Relaxed structures from a DFT study of Cr on Ga's site in GaP (F-43m)

They can include metastable forms, forms that only their symmetry keeps from distorting, and reference structures, such as a clean host or a free molecule. Many lattices were held, and may come from another functional.

A supercell with the defect (1 Cr, 31 Ga and 32 P atoms, charge -1, net moment 4 μB), relaxed in r2SCAN:
64
Lattice="0 10.9335 0 -10.9335 0 0 0 0 10.9335" pbc="T T T"
Ga -5.466 0 0
Cr 0 0 0
Ga -8.232 2.722 0.027
Ga -5.466 5.466 0
Ga 0 5.466 0
Ga -2.701 8.211 0.027
P -9.611 1.397 1.397
P -4.075 1.357 1.358
P -6.827 4.095 1.363
P -1.368 4.103 1.371
P -9.565 6.83 1.371
P -4.106 6.838 1.363
P -1.322 9.536 1.397
P -6.858 9.575 1.358
Ga -8.232 0.027 2.722
Ga -5.455 2.72 2.721
Ga -8.194 5.464 2.729
Ga -2.739 5.469 2.729
Ga -5.478 8.212 2.721
Ga -2.701 10.906 2.722
Ga -10.922 2.757 2.758
Ga -0.011 8.175 2.758
P -6.827 1.363 4.095
P -1.368 1.37 4.103
P -9.558 4.117 4.117
P -4.103 4.096 4.097
P -6.829 6.837 4.097
P -1.375 6.816 4.117
P -9.565 9.562 4.103
P -4.106 9.57 4.095
Ga -5.466 0 5.467
Ga 0 0 5.467
Ga -8.194 2.729 5.464
Ga -2.739 2.729 5.469
Ga -5.466 5.466 5.467
Ga 0 5.466 5.467
Ga -8.194 8.204 5.469
Ga -2.739 8.204 5.464
P -9.565 1.37 6.83
P -4.106 1.363 6.838
P -6.83 4.096 6.837
P -1.375 4.117 6.816
P -9.558 6.816 6.816
P -4.103 6.837 6.837
P -6.827 9.57 6.838
P -1.368 9.562 6.83
Ga -2.701 0.027 8.211
Ga -5.478 2.72 8.213
Ga -0.011 2.757 8.176
Ga -8.194 5.469 8.204
Ga -2.739 5.464 8.204
Ga -10.922 8.175 8.176
Ga -5.455 8.212 8.213
Ga -8.232 10.906 8.211
P -1.322 1.397 9.536
P -9.611 9.536 9.536
P -6.858 1.357 9.576
P -9.565 4.103 9.563
P -4.106 4.095 9.57
P -6.827 6.838 9.57
P -1.368 6.83 9.563
P -4.075 9.575 9.576
Ga -2.701 2.722 10.906
Ga -8.232 8.211 10.906

A supercell with the defect (1 Cr, 107 Ga and 108 P atoms, charge -1, net moment 4 μB), relaxed in r2SCAN:
216
Lattice="0 16.4002 0 -16.4002 0 0 0 0 16.4002" pbc="T T T"
Ga -13.669 2.742 0.026
Ga -8.2 2.73 0
Ga -16.398 5.461 0.001
Ga -10.925 5.475 0.002
Ga -5.46 5.459 -0.001
Ga -13.667 8.202 -0.001
Ga -8.199 8.199 0
Ga -2.733 8.2 0
Ga -5.477 10.925 0.003
Ga -8.201 13.671 -0.001
Ga -2.731 13.658 0.031
Cr -16.366 16.367 0.033
Ga -5.451 16.399 0.002
P -15.051 1.43 1.372
P -9.572 1.366 1.364
P -4.085 1.36 1.371
P -12.284 4.12 1.367
P -6.831 4.097 1.367
P -1.362 4.101 1.375
P -15.033 6.835 1.367
P -9.561 6.839 1.368
P -4.102 6.834 1.368
P -12.302 9.572 1.365
P -6.842 9.563 1.368
P -1.368 9.569 1.366
P -15.044 12.313 1.362
P -9.574 12.307 1.365
P -4.119 12.282 1.368
P -12.328 15.044 1.356
P -6.831 15.034 1.366
P -1.402 15.015 1.385
Ga -13.7 0.037 2.712
Ga -8.201 0.001 2.73
Ga -10.936 2.738 2.732
Ga -5.457 2.725 2.726
Ga -13.663 5.47 2.736
Ga -8.198 5.465 2.732
Ga -2.731 5.465 2.73
Ga -10.934 8.205 2.731
Ga -5.47 8.2 2.733
Ga -0.001 8.202 2.732
Ga -13.677 10.946 2.722
Ga -8.207 10.938 2.731
Ga -2.739 10.933 2.735
Ga -10.953 13.681 2.719
Ga -5.467 13.665 2.735
Ga -0.036 13.669 2.731
Ga -2.731 16.37 2.742
Ga -16.379 2.753 2.754
P -12.304 1.37 4.098
P -6.833 1.367 4.099
P -1.368 1.369 4.096
P -15.03 4.128 4.125
P -9.565 4.101 4.101
P -4.099 4.099 4.099
P -12.297 6.84 4.101
P -6.834 6.832 4.102
P -1.368 6.836 4.102
P -15.034 9.571 4.098
P -9.569 9.57 4.1
P -4.105 9.564 4.102
P -12.306 12.306 4.094
P -6.84 12.3 4.1
P -1.373 12.287 4.113
P -15.044 15.038 4.087
P -9.574 15.036 4.093
P -4.119 15.032 4.118
Ga -10.937 0.005 5.462
Ga -0.003 0.003 5.459
Ga -13.666 2.739 5.467
Ga -8.198 2.733 5.465
Ga -2.729 2.728 5.463
Ga -10.933 5.469 5.466
Ga -5.465 5.463 5.466
Ga 0.001 5.481 5.48
Ga -13.667 8.205 5.464
Ga -8.201 8.201 5.466
Ga -2.736 8.199 5.468
Ga -10.939 10.939 5.461
Ga -5.47 10.934 5.466
Ga -0.005 10.928 5.472
Ga -13.677 13.678 5.454
Ga -8.207 13.67 5.462
Ga -2.739 13.665 5.467
Ga -5.477 16.397 5.475
P -15.034 1.368 6.832
P -9.565 1.368 6.832
P -4.103 1.367 6.834
P -12.296 4.103 6.836
P -6.832 4.099 6.835
P -1.368 4.101 6.835
P -15.03 6.843 6.839
P -9.566 6.834 6.834
P -4.101 6.831 6.836
P -12.299 9.569 6.831
P -6.834 9.566 6.834
P -1.37 9.562 6.838
P -15.034 12.303 6.829
P -9.569 12.3 6.83
P -4.105 12.298 6.836
P -12.302 15.035 6.828
P -6.842 15.032 6.837
P -1.368 15.034 6.832
Ga -13.667 0.001 8.199
Ga -8.199 0 8.201
Ga -2.733 0 8.2
Ga -10.931 2.734 8.201
Ga -5.465 2.732 8.203
Ga 0 2.733 8.2
Ga -13.666 5.468 8.2
Ga -8.199 5.466 8.201
Ga -2.733 5.463 8.203
Ga -10.934 8.201 8.199
Ga -5.467 8.199 8.201
Ga -0.002 8.198 8.202
Ga -13.667 10.936 8.195
Ga -8.201 10.935 8.199
Ga -2.736 10.933 8.201
Ga -10.934 13.669 8.195
Ga -5.47 13.667 8.201
Ga -0.001 13.668 8.198
P -12.297 1.368 9.564
P -6.831 1.365 9.571
P -1.366 1.365 9.567
P -15.032 4.101 9.565
P -9.563 4.099 9.57
P -4.099 4.097 9.571
P -12.297 6.833 9.567
P -6.832 6.832 9.569
P -1.367 6.833 9.567
P -15.03 9.561 9.558
P -9.566 9.566 9.566
P -4.101 9.565 9.569
P -12.297 12.299 9.56
P -6.834 12.298 9.568
P -1.368 12.298 9.564
P -15.033 15.033 9.565
P -9.561 15.032 9.561
P -4.102 15.033 9.566
Ga -16.398 -0.001 10.939
Ga -5.46 0.001 10.941
Ga -13.669 2.73 10.934
Ga -8.198 2.731 10.939
Ga -2.73 2.731 10.94
Ga -10.933 5.464 10.936
Ga -5.465 5.464 10.936
Ga 0 5.467 10.933
Ga -13.666 8.2 10.932
Ga -8.199 8.199 10.934
Ga -2.733 8.197 10.937
Ga -10.933 10.935 10.932
Ga -5.465 10.934 10.937
Ga 0.001 10.921 10.92
Ga -13.663 13.664 10.93
Ga -8.198 13.668 10.935
Ga -2.731 13.67 10.935
Ga -10.925 16.398 10.925
P -15.028 1.367 12.298
P -9.568 1.367 12.302
P -4.088 1.358 12.31
P -12.3 4.099 12.301
P -6.827 4.096 12.305
P -1.361 4.103 12.298
P -15.032 6.835 12.299
P -9.563 6.831 12.301
P -4.099 6.829 12.303
P -12.296 9.564 12.298
P -6.832 9.565 12.301
P -1.368 9.566 12.299
P -15.03 12.275 12.273
P -9.565 12.299 12.299
P -4.099 12.301 12.301
P -12.284 15.033 12.28
P -6.831 15.033 12.303
P -1.362 15.025 12.299
Ga -16.379 13.646 13.647
Ga -8.2 0 13.67
Ga -2.696 0.008 13.693
Ga -10.944 2.725 13.675
Ga -5.455 2.728 13.672
Ga -0.004 2.725 13.675
Ga -13.669 5.466 13.67
Ga -8.198 5.461 13.669
Ga -2.73 5.46 13.669
Ga -10.931 8.2 13.666
Ga -5.465 8.197 13.668
Ga 0 8.2 13.667
Ga -13.666 10.933 13.661
Ga -8.198 10.935 13.667
Ga -2.729 10.937 13.672
Ga -10.936 13.668 13.662
Ga -5.457 13.674 13.675
Ga -13.669 16.375 13.658
P -12.318 1.367 15.034
P -6.829 1.364 15.036
P -15.028 4.102 15.033
P -9.568 4.098 15.033
P -4.088 4.09 15.042
P -12.297 6.836 15.033
P -6.831 6.829 15.035
P -1.366 6.833 15.035
P -15.034 9.568 15.033
P -9.565 9.568 15.033
P -4.103 9.566 15.033
P -12.304 12.303 15.03
P -6.833 12.302 15.033
P -1.368 12.304 15.031
P -15.052 15.029 14.97
P -9.572 15.036 15.034
P -4.085 15.029 15.04
P -1.309 1.347 15.053
Ga -10.95 0.004 16.396
Ga -2.695 2.707 16.392
Ga -10.937 10.938 16.395
Ga -0.003 10.941 16.397
Ga -13.7 13.688 16.364

A supercell with the defect (1 Cr, 31 Ga and 32 P atoms, charge -1, net moment 4 μB), relaxed in HSE06 with r2SCAN's correction to the forces for the k-mesh:
64
Lattice="0 10.9251 0 -10.9251 0 0 0 0 10.9251" pbc="T T T"
Ga -8.229 2.719 0.03
Ga 0 5.462 0.001
Ga -2.699 8.204 0.029
Ga -5.463 10.924 0.001
P -9.597 1.403 1.416
P -4.068 1.357 1.354
P -6.821 4.09 1.36
P -1.369 4.101 1.368
P -9.554 6.822 1.37
P -4.103 6.833 1.361
P -1.319 9.509 1.416
P -6.854 9.569 1.357
Ga -8.223 0.028 2.725
Ga -5.449 2.716 2.718
Ga -8.186 5.457 2.727
Ga -2.738 5.465 2.727
Ga -5.475 8.207 2.718
Ga -2.699 10.896 2.721
Ga -10.918 2.761 2.761
Ga -0.004 8.158 2.767
P -6.818 1.362 4.092
P -1.368 1.37 4.101
P -9.549 4.115 4.115
P -4.101 4.094 4.092
P -6.824 6.832 4.093
P -1.374 6.807 4.117
P -9.554 9.555 4.103
P -4.103 9.564 4.091
Ga -5.463 0.001 5.463
Ga -8.187 2.725 5.459
Ga -2.74 2.727 5.465
Ga -10.924 5.462 5.463
Ga -5.463 5.462 5.463
Ga -8.186 8.198 5.468
Ga -2.738 8.198 5.46
Ga 0 10.924 5.463
P -9.557 1.37 6.823
P -4.106 1.364 6.831
P -6.826 4.095 6.831
P -1.376 4.12 6.805
P -9.549 6.81 6.81
P -4.101 6.833 6.831
P -6.821 9.565 6.835
P -1.369 9.557 6.824
Ga -2.703 0.034 8.2
Ga -5.478 2.718 8.207
Ga -0.009 2.767 8.158
Ga -8.187 5.466 8.2
Ga -2.74 5.46 8.198
Ga -10.918 8.164 8.164
Ga -5.449 8.207 8.209
Ga -8.229 10.895 8.207
P -1.331 1.421 9.504
P -9.597 9.51 9.522
P -6.855 1.356 9.569
P -9.557 4.102 9.555
P -4.106 4.094 9.561
P -6.818 6.833 9.563
P -1.368 6.824 9.555
P -4.068 9.571 9.568
Cr -0.012 0.005 10.92
Ga -2.702 2.724 10.891
Ga -5.463 5.462 10.924
Ga -8.223 8.2 10.897

A supercell with the defect (1 Cr, 31 Ga and 32 P atoms, charge -1, net moment 4 μB), relaxed in PBEsol with r2SCAN's correction to the forces for the k-mesh:
64
Lattice="0 10.9486 0 -10.9486 0 0 0 0 10.9486" pbc="T T T"
Ga -8.231 2.708 0.015
Ga -10.944 5.471 0.002
Ga -5.478 5.474 0.005
Ga -2.713 8.238 0.03
Ga -5.475 10.946 0.001
P -9.581 1.272 1.321
P -4.093 1.364 1.361
P -6.843 4.094 1.365
P -1.369 4.089 1.352
P -9.573 6.838 1.375
P -4.095 6.839 1.367
P -6.83 9.57 1.376
P -1.291 9.589 1.357
Ga -8.209 -0.001 2.736
Ga -10.932 2.689 2.686
Ga -5.472 2.722 2.733
Ga -8.21 5.462 2.737
Ga -2.725 5.464 2.733
Ga -5.461 8.205 2.741
Ga -0.011 8.204 2.742
Ga -2.713 10.917 2.708
P -6.839 1.364 4.112
P -1.363 1.359 4.091
P -9.588 4.087 4.089
P -4.106 4.103 4.096
P -6.841 6.84 4.106
P -1.365 6.833 4.113
P -9.573 9.571 4.108
P -4.094 9.579 4.106
Ga -8.223 2.723 5.475
Ga -2.731 2.735 5.461
Ga -10.947 5.475 5.471
Ga -5.473 5.471 5.475
Ga -8.21 8.209 5.484
Ga -2.725 8.213 5.483
Ga -10.944 10.945 5.475
Ga -5.478 10.942 5.472
P -4.122 1.378 6.819
P -6.859 4.111 6.834
P -1.373 4.126 6.821
P -4.107 6.85 6.843
P -9.587 1.368 6.856
P -9.588 6.856 6.858
P -6.842 9.581 6.852
P -1.369 9.594 6.857
Ga -2.753 0.037 8.207
Ga -5.482 2.743 8.203
Ga -0.038 2.742 8.205
Ga -8.223 5.471 8.222
Ga -2.732 5.486 8.211
Ga -5.471 8.214 8.224
Ga -8.231 10.931 8.238
Ga -10.932 8.259 8.257
P -1.396 1.402 9.546
P -6.84 1.37 9.575
P -9.587 4.091 9.578
P -4.122 4.128 9.568
P -6.839 6.834 9.581
P -1.363 6.855 9.587
P -4.092 9.585 9.583
P -9.579 9.622 9.672
Cr -0.057 0.035 10.908
Ga -2.754 2.74 10.909
Ga -8.208 8.209 10.946
